Computed values

According to r²SCAN, HfC in P63mc has an atomic volume of 15.6 A^3/atom.

According to GGA-PBEsol, Co3Cu4Pt intermetallic in P3m1, No. 156 has an atomic volume of 11.7 A^3/atom.

According to PET-MAD-S 1.6 (machine-learned potential), KScO2 (potassium scandium oxide) in R-3m, No. 166 has an atomic volume of 13.7 A^3/atom.

According to MACE-MPA-0 (machine-learned potential), Mg2Cd3Te5 in Imm2 has an atomic volume of 35.9 A^3/atom.

According to PET-OMAD-S (machine-learned potential), In3GaP4 in P-43m has an atomic volume of 24.0 A^3/atom.

According to GGA-PBE, TiSi2O6 in C2 (-0.75% biaxial strain in the (001) plane) has an atomic volume of 15.1 A^3/atom.

At the LDA level, Co in Fm-3m, No. 225 shows an atomic volume of 10.2 A^3/atom. Experiment gives Co (Fm-3m) a volume of 11.13 Å³/atom (291 K, diffraction).

At the GGA-PBE level, SiGe in P-3m1, No. 164 (biaxial ε_∥ = +1.6%, (11-20) plane) shows an atomic volume of 22.6 A^3/atom.

At the MACE-MPA-0 (machine-learned potential) level, In2GaP3 (indium gallium phosphide) in Imm2, No. 44 shows an atomic volume of 24.7 A^3/atom.

At the GFN1-xTB (tight binding) level, WMo3S4Se4 in P3m1, No. 156 (biaxial ε_∥ = +2.4%, (0001) plane) (remark: doubtful: it relaxed to a cell whose proportions differ from the given one's by over 8%) shows an atomic volume of 19.4 A^3/atom.

According to WC, ScNiP (scandium nickel phosphide) in F-43m, No. 216 has an atomic volume of 14.8 A^3/atom.

At the GGA-PBEsol level, CdSnO2 (cadmium tin oxide) in P4/nmm, No. 129 (P = 4.5 GPa) shows an atomic volume of 18.3 A^3/atom.

According to rev-vdW-DF2, WReS4 (tungsten rhenium sulfide) in P-6m2, No. 187 (P = 4 GPa) has an atomic volume of 16.6 A^3/atom.

According to GGA-PBE, Sn3Si5Ge8 in Cm, No. 8 (ordered Cm structure with 46% unlike-atom pairs) has an atomic volume of 24.8 A^3/atom.

At the GGA-PBEsol level, PdCo2NiSi8 (palladium cobalt nickel silicide) in C2/m, No. 12 shows an atomic volume of 13.3 A^3/atom.

At the GGA-PBEsol level, FeCoPd2 intermetallic in Fm-3m, No. 225 shows an atomic volume of 13.1 A^3/atom.

At the optB88-vdW level, InGaAl2N4 (indium gallium aluminum nitride) in Pm, No. 6 shows an atomic volume of 12.3 A^3/atom.

According to PET-OMat-S (machine-learned potential), GeSi4C4Sn in Imm2, No. 44 (biaxial ε_∥ = +3%, (001) plane) has an atomic volume of 13.8 A^3/atom.

At the MACE-MPA-0 (machine-learned potential) level, LiCa2ReO6 (lithium calcium rhenium oxide) in Fm-3m, No. 225 shows an atomic volume of 11.6 A^3/atom.

At the r²SCAN level, MgCdS2 (magnesium cadmium sulfide) in P3m1, No. 156 shows an atomic volume of 24.0 A^3/atom.

At the GGA-PBEsol level, CoNi4Cu5 in P-6m2 (-2.25% biaxial strain in the (0001) plane) (remark: doubtful) shows an atomic volume of 10.4 A^3/atom.

At the MACE-MPA-0 (machine-learned potential) level, InGaSe3 in R32 shows an atomic volume of 24.3 A^3/atom.

According to MACE-MPA-0 (machine-learned potential), PtNiCu2Al4 intermetallic in Pmmm, No. 47 (biaxial ε_∥ = +2%, (001) plane) (remark: doubtful: it relaxed to a cell whose proportions differ from the given one's by over 8%) has an atomic volume of 13.5 A^3/atom.

According to PET-OMat-S (machine-learned potential), TiBiFe2O6 (titanium bismuth iron oxide) in R3, No. 146 (uniaxial strain ∥ [1-100]: +1.6%) (remark: not the ground state) has an atomic volume of 12.2 A^3/atom.